Crystal	Space group	System	Functional	Remark	Result	lab value
ZnO	#129	-	r2SCAN+rVV10	-	average volume per atom 11.0 Å³ per atom	ZnO (P63mc): volume = 11.90 Å³/atom (293 K, diffraction)
MnSiN$_2$	#29	-	Boltzmann equation in r2SCAN	without scattering by spins	highest-to-lowest directional ratio of lattice thermal conductivity κ$_l$ at room temperature obtained by solving the BTE with r2SCAN force constants 1.13; lattice thermal conductivity along the least conductive direction at room temperature (r2SCAN) 37.6 W/(m K); mean κ$_{lat}$ at room temperature obtained by solving the phonon Boltzmann equation with r2SCAN force constants 39.43 W/(m K)	-
CsPd$_2$P$_2$	#139	-	r2SCAN meta-GGA	-	total magnetic moment per atom 0.00 μ_B/atom	-
GaGeSe	#164	gap: HSE06, wavelength: 589, thickness: 500	HSE06 (with r2SCAN's spin-orbit coupling added)	-	calculated E$_g$ (with SOC) 0.98 eV; calculated E$_g$^dir − E$_g$ (with SOC) 0.00 eV	-
WSi2	C222	-	Boltzmann transport in two models of scattering (r2SCAN's bands fitted to HSE06's, with spin-orbit coupling)	-	two-signed Seebeck coefficient S (T = 600 K) 100 μV K⁻¹	-
Nd$_3$Th$_4$N$_7$	#146	(12$\bar{3}$2) surface plane	r2SCAN meta-GGA	-	surface energy γ 1.15 J m-2	-
Sr2TiSiN4	Pca21	-	r2SCAN meta-GGA	-	average volume per atom 14.4 Å³ per atom	-
Be2SiAs2Te	I-4m2	-	HSE06 hybrid DFT	-	calculated E$_g$ 1.45 eV	-
La2O2Te	I4/mmm	temperature: 300	r2SCAN meta-GGA	-	lattice thermal conductivity along the c axis at room temperature (BTE, r2SCAN) 3.89 W/(m K)	-
K$_4$AgAu	#97	-	GGA-PBEsol	-	average volume per atom 36.6 Å³ per atom	-
Nb$_2$MoTc$_2$	#99	-	r2SCAN meta-GGA	-	ρ(300 K) for 8 nm × 8 nm wire from r2SCAN 21.2 μΩ-cm	-
ScHfN$_2$	#166	-	Eliashberg theory (on r2SCAN's linear response, with PBEsol's spin-orbit correction)	-	product λ⟨ω²⟩ of EPC constant and mean square phonon frequency in r2SCAN, with any SOC correction 979 meV²; logarithmically averaged phonon energy ħω_log 37.6 meV	-
BaCeAs2	Fd-3m	temperature: 600, bands: hse06, carriers: holes, doping: 19	derived from AMSET without the carriers' screening of phonons (r2SCAN's bands fitted to HSE06's, with spin-orbit coupling), and from the phonons' Boltzmann equation (r2SCAN+rVV10)	-	figure of merit zT at 600 K and optimal hole doping, with κ$_l$ scaled from its 300 K value 0.36	-
YAg$_3$Se$_3$	#148	-	HSEsol	-	calculated E$_g$ 1.55 eV	-
Hf$_2$AsTe$_2$	#166	-	r2SCAN+rVV10	-	total magnetic moment per atom 0.00 μ_B/atom	-
MgCdZn$_2$P$_4$	#4	-	HSE06 with spin-orbit coupling	-	calculated E$_g$ 1.36 eV	-